Computed values

Formula; Symmetry; Case; Theory; Result; expt.
CoAuAl3; P3m1; +1% uniaxial strain along [0001]; LDA; "lattice parameter along the a axis 4.082 angstrom; unit-cell parameter c 5.126 angstrom; D_calc 7.561 g/cc; average nearest-neighbor distance ⟨d_NN⟩ 2.457 angstrom; minimum first-shell coordination distance d_min of Au 2.539 angstrom; longest Au bond length in the first coordination shell 2.856 angstrom"; -
TaTi3Si4; Pmmm; -; GGA-PBEsol; "lattice parameter along the a axis 3.559 angstrom; b-axis lattice constant 4.321 angstrom; unit-cell parameter c 7.561 angstrom; D_calc 6.239 g/cc; average nearest-neighbor distance ⟨d_NN⟩ 2.588 angstrom"; -
α-GeTe; R3m; -0.8% biaxial strain in the (11-20) plane; GGA-PBEsol; "lattice parameter along the a axis 4.141 angstrom; unit-cell parameter c 10.41 angstrom; D_calc 6.416 g/cc; average nearest-neighbor distance ⟨d_NN⟩ 2.818 angstrom; minimum first-shell coordination distance d_min of Ge 2.818 angstrom; longest Ge bond length in the first coordination shell 3.115 angstrom"; unstrained GeTe (R3m): a = 4.16, c = 10.677 Å (powder XRD), density 6.17 g/cm³ (single crystal, 298 K)
Pb2SSe; P4/mmm; +1% axial strain in the [001] direction; GGA-PBEsol; "lattice parameter along the a axis 4.245 angstrom; unit-cell parameter c 6.064 angstrom; D_calc 7.985 g/cc; average nearest-neighbor distance ⟨d_NN⟩ 3.002 angstrom; minimum first-shell coordination distance d_min of S 3.002 angstrom; longest S bond length in the first coordination shell 3.032 angstrom"; -
CuPt-ordered InGaSb2; -; +2% axial strain in the [0001] direction; GGA-PBE; "lattice parameter along the a axis 4.527 angstrom; unit-cell parameter c 22.76 angstrom; D_calc 5.278 g/cc; average nearest-neighbor distance ⟨d_NN⟩ 2.758 angstrom; minimum first-shell coordination distance d_min of Sb 2.722 angstrom; longest Sb bond length in the first coordination shell 2.900 angstrom"; -
Ba2ScTaO6; Pmm2; -2% biaxial strain in the (010) plane; GGA-PBEsol; "lattice parameter along the a axis 4.002 angstrom; b-axis lattice constant 8.381 angstrom; unit-cell parameter c 4.009 angstrom; D_calc 7.368 g/cc; average nearest-neighbor distance ⟨d_NN⟩ 2.144 angstrom; minimum first-shell coordination distance d_min of O 1.964 angstrom"; -
CoPd3Si4; Pm; at 8 GPa; GGA-PBE; "lattice parameter along the a axis 5.466 angstrom; b-axis lattice constant 3.291 angstrom; unit-cell parameter c 6.032 angstrom; D_calc 7.509 g/cc; average nearest-neighbor distance ⟨d_NN⟩ 2.350 angstrom"; -
ZrCrSi2; Immm; -; GGA-PBE; "lattice parameter along the a axis 5.100 angstrom; b-axis lattice constant 8.016 angstrom; unit-cell parameter c 17.48 angstrom"; -